With DFT-r2SCAN, we obtain for Co5CuAl4 (space group P4/mmm) (at 10 GPa) a total magnetic moment per atom of 0.1 μB/atom. Calculations on NbCo2Si (space group Fm-3m) with rMGGAC yield a total magnetic moment per atom of 0.7 μB/atom. With PBEsol+U, we obtain for Cu1 F6 Li1 Na1 (space group #163) a total magnetic moment per atom of 0.1 μB/atom. With r2SCANh, we obtain for scheelite-type SmAsO₄ a total magnetic moment per atom of 0.8 μB/atom. Calculations on Ag4 Co1 Cu3 (space group #156) with SCAN+rVV10 yield a total magnetic moment per atom of 0.2 μB/atom. Calculations on Fe5 Ge1 W4 (space group #123) with DFT-r2SCAN yield a total magnetic moment per atom of 0.9 μB/atom. Calculations on Ga1 Ni4 Pt4 (space group #139) with DFT-r2SCAN yield a total magnetic moment per atom of 0.4 μB/atom. Calculations on Co1 Ru2 Sn1 (space group #216) (on the lattice of Fe2CoSn) with MS1 yield a total magnetic moment per atom of 0.7 μB/atom. With DFT-PBEsol, we obtain for double perovskite Ba₂FeMoO₆ (space group #225) (-2.4% biaxial strain in the (110) plane) a total magnetic moment per atom of 0.4 μB/atom. Experimentally, unstrained Ba2FeMoO6 (Fm-3m) has a saturation moment per atom of 0.37 μB (polycrystal, 8 K, SQUID magnetometry). With WC, we obtain for Ag1 Ca1 Co1 Si2 (space group #119) a total magnetic moment per atom of 0.2 μB/atom. With rVV10, we obtain for Al1 In2 Mn5 (space group #139) a total magnetic moment per atom of 1.3 μB/atom. With DFT-HSE06, we obtain for Al3 Fe5 (space group #65) (+0.75% uniaxial strain along [001]) (remark: doubtful: the cells may be in different spin or electronic states, so their differences needn't come from the stated change) a total magnetic moment per atom of 1.6 μB/atom.